At the r2SCAN level, intermetallic YCo3 (R-3m, No. 166) shows a maximum atomic magnetic moment μ_max of 1.87 Bohr magnetons, a magnetisation μ0M of 0.80 T, an absolute spin polarisation at the Fermi level of 51 % and an E(lowest non-FM order) − E(FM) of 62 meV per magnetic atom. As measured, it has an ordered moment of 0.65 μB (for Co, 50 K, neutron powder diffraction) and a saturation moment per atom of 0.38 μB (crystalline, average Co moment). According to r2SCAN, Gd2Cu3Sn6 (I4mm) (remark: the magnetic order is undecided) has a maximum atomic magnetic moment μ_max of 7.16 Bohr magnetons, a magnetisation μ0M of 0.01 T, an absolute spin polarisation at the Fermi level of 2 % and an E(lowest non-FM order) − E(FM) of -8 meV per magnetic atom.